Computed values

| crystal | symmetry | case | functional | remark | enthalpy of formation [eV/atom] | experimental value |
|---|---|---|---|---|---|---|
| Sc4Si2N | I4/mmm | - | r2SCAN | - | -1.13 | - |
| rhombohedral ordered Hg₀.₅Zn₀.₅S | R3m, No. 160 | - | r2SCAN | - | -0.55 | - |
| tetragonal Cs₂US₄ | I4/mmm, No. 139 | - | r2SCAN+D4 | - | -1.59 | - |
| hexagonal Fe₂CoPt | P-6m2, No. 187 | - | r2SCAN | doubtful: it includes the strain energy of another functional's geometry | -0.03 | - |
| tetragonal CsMgP | P4/nmm, No. 129 | - | PBEsol | - | -0.66 | - |
| orthorhombic ZrCuSn | Pnma, No. 62 | - | PET-OMAD-S (machine-learned potential) | - | -0.46 | - |
| BaSrAu2O8 | P1 | - | HSE06 | doubtful: it includes the strain energy of another functional's geometry | -0.91 | - |
| tetragonal barium digermanide | I4/mmm, No. 139 | - | PBEsol | - | -0.35 | - |
| orthorhombic lithium tantalate | Pnma, No. 62 | - | PBEsol | - | -2.69 | LiTaO3 (rhombohedral, R3c): formation enthalpy -1416 kJ/mol, or -2.935 eV/atom (powder, 298 K, oxide melt solution calorimetry with thermochemical cycle) |
| monoclinic ZrTa₃Si₃Ge | Pm, No. 6 | - | HSE06 | doubtful: it includes the strain energy of another functional's geometry | -0.51 | - |
| rhombohedral In₇P₆Sb | R3m, No. 160 | - | PBEsol | - | -0.16 | - |
| monoclinic ordered MoTe₁.₂₅S₀.₇₅ | Cm, No. 8 | - | rVV10 | - | -0.45 | - |
| cubic Li₂PtBr₆ | Fm-3m, No. 225 | - | LDA | - | -0.97 | - |
| tetragonal Hf₃V₂C₃N₂ | I4/mmm, No. 139 | - | PBEsol | - | -1.10 | - |
| Ta3WC4 | Pm-3m | - | TM | - | -0.48 | - |
| cubic Sr₂MoCdO₆ | Fm-3m, No. 225 | - | PBEsol | - | -2.28 | - |
| rhombohedral Al₄Ti₃C₆ | R-3m, No. 166 | - | PBEsol | - | -0.40 | - |
| orthorhombic Ti₃Pt | Cmcm, No. 63 | - | PET-OMat-S (machine-learned potential) | - | -0.47 | - |
| orthorhombic PdCuSbSeS | Cmc2₁, No. 36 | - | PBEsol | - | -0.35 | - |
| tetragonal Zr₂Ag₅ | I4/mmm, No. 139 | - | PBEsol | - | -0.04 | - |
| tetragonal BeCdO₂ | I-42d, No. 122 | - | TM | - | -1.87 | - |
| CaZnPH | P63mc | - | MACE-MPA-0 (machine-learned potential) | - | -0.75 | - |
| monoclinic Cu₂CdSnSTe₃ | Cm, No. 8 | - | HSE06 | doubtful: it includes the strain energy of another functional's geometry | -0.37 | - |
| LaYZn2Ga2 | P-3m1 | - | HSE06 | doubtful: it includes the strain energy of another functional's geometry | -0.65 | - |
| cubic ZrGa₁₂ | Fm-3m, No. 225 | - | PBEsol | - | 0.29 | - |
| tetragonal Rb₂PbBr₂I₂ | I4/mmm, No. 139 | - | LAK | - | -1.61 | - |
| monoclinic InAl₅As₅Sb | Cm, No. 8 | - | r2SCAN | - | -0.51 | - |
| GaS | P63/mmc | started as NiAs type | RPA@r2SCAN | doubtful: it includes the strain energy of another functional's geometry | -0.45 | GaS (hexagonal, P63/mmc): formation enthalpy -209.2 kJ/mol, or -1.084 eV/atom (298 K) |
| YNi2Zn | Pmma | - | HSE06 | doubtful: it includes the strain energy of another functional's geometry | -0.40 | - |
| hexagonal Y₃RuTl₃Ge₂ | P-62m, No. 189 | - | optB86b-vdW | doubtful: it includes the strain energy of another functional's geometry | -0.44 | - |
| monoclinic SnCo₂SeS₂ | C2/m, No. 12 | - | r2SCAN-L | doubtful: it includes the strain energy of another functional's geometry | -0.37 | - |
| trigonal Hg₃Zn₃Se₄Te₂ | P3m1, No. 156 | - | PBEsol | - | -0.35 | - |